At the PBEsol level, Ir₂RhPt intermetallic in P4mm shows an elastic Debye temperature of 410.1 K. According to SevenNet-l3i5 (machine-learned potential), CaZn₃O₄ (calcium zinc oxide) in P-43m has a shear modulus (Hill average) of 27.52 GPa, a Young's modulus (Hill average) of 76.17 GPa, an elastic constant C11 of 129.9 GPa, an elastic constant C12 of 98.87 GPa, an elastic constant C44 of 40.40 GPa and a Poisson's ratio (Hill average) of 0.384. According to PBEsol, 3C-Ag (4.5 GPa) has a lattice constant a of 4.006 Å, a density of 11.14 g/cm³, a mean distance to the nearest neighbour of 2.833 Å, a shortest distance from Ag to its first shell of neighbours of 2.833 Å, a longest distance from Ag to its first shell of neighbours of 2.833 Å and a change in volume of -3.377 %. When Ag (cubic close-packed, Fm-3m) at ambient pressure is measured, the density is 10.5 g/cm³. When Ag (fcc, Fm-3m) at ambient pressure is measured, a = 4.086 Å. At the PBEsol level, Ti₃W₃Al₂ intermetallic in R32 shows a density of states within about 0.2 eV of the Fermi level of 1.115 states/eV per atom, a shear modulus (Hill average) of 69.40 GPa, a Young's modulus (Hill average) of 184.8 GPa, an elastic constant C11 of 271.6 GPa, an elastic constant C12 of 133.7 GPa and an elastic constant C13 of 139.5 GPa.